Nb5MoN6 [P-6m2, #187], Nb-site Bi (site 3 of 3), 5% Bi doping by revPBE -> mean density of states in a window of roughly ±0.4 eV centred on E_F 0.298 states/eV per atom
Na (001) [Pm-3n, #223], 7.5 Å thick film by GGA-PBE (remark: doubtful) -> minimum distance between any two atoms 3.312 angstrom
ilmenite-type ZnTiO3 [R-3] by GGA-PBEsol -> cell parameter a 5.068 angstrom, cell parameter along the c axis 13.82 angstrom, volumetric mass density 5.225 g/cm³, mean NN distance 1.904 angstrom, minimum distance between any two atoms 1.876 angstrom; vs expt.: a = 5.078, c = 13.924 Å (single crystal, single-crystal X-ray diffraction), density = 5.12 g/cm³ (298 K)
3R-MoSe2, sheet, 1-layer slab by GGA-PBE -> electron affinity χ 3.9 eV
Mg2PCl (11-20) [P-6m2, #187], 6.7 Å thick film by DFT-LDA -> calculated band gap 1.2 eV
Pt3PdSi4 [Pm, #6], with +1% equibiaxial strain parallel to (010) in the ordered crystal's frame by GGA-PBEsol -> mean density of states in a window of roughly ±0.4 eV centred on E_F 0.253 states/eV per atom
3C-SiC (110), film thickness: 15.4 Å, termination: H by rVV10 -> calculated band gap 1.9 eV; vs expt.: bulk SiC (β (cubic, 3C), F-43m): band gap = 2.3 eV
SnSb2Se2Te2 [R3m, #160], Sn-site Li, site fraction 1/4 by DFT-LDA (remark: doubtful: it includes the strain energy of another functional's geometry) -> substitution energy -0.9 eV
β-GaSe by PBEsol+D3(BJ)+SOC -> calculated band gap 0.8 eV; vs expt.: band gap = 2.01 eV (295 K, photoluminescence peak)
Cs2KScH6 [Fm-3m, #225] by revTPSS -> hole effective mass m_h* harmonically averaged over directions 1.242 m0
C49 TiSi2 (001), 8.9 Å thick film by BLYP -> WF 4.0 eV; vs expt.: TiSi2 (Fddd): work function = 4.53 eV (photoemission in ultrahigh vacuum)
ordered AlP0.5As0.25Sb0.25 [Pmm2, #25] by PET-OMat-S (machine-learned potential) -> shear sound speed (polycrystalline) 3.460 km s⁻¹, Debye temperature derived from elastic moduli 399.2 K
SrAgAs (11-20) [P63/mmc, #194], 8.9 Å thick film by GGA-PBE -> electron affinity χ 3.4 eV
MgGa2O4 [I41/amd, #141], Mg-site Li, site fraction 1/4 by GGA-PBE -> cell parameter a 5.963 angstrom, cell parameter along the c axis 8.478 angstrom, doped-site bond distance d_avg, averaged over the 4 nearest neighbours 2.002 angstrom, atomic volume change ΔΩ/Ω_0 -0.307 %
ZnGeN2 (010) [P21/c, #14], 6.4 Å thick film by DFT-LDA (remark: doubtful: it includes the strain energy of another functional's geometry) -> surface energy per unit area 1.5 J m⁻²
PtNiGeSi [P21/m, #11] by MACE-MPA-0 (machine-learned potential) (remark: without LO-TO splitting) -> top zone-centre optical mode 327 cm⁻¹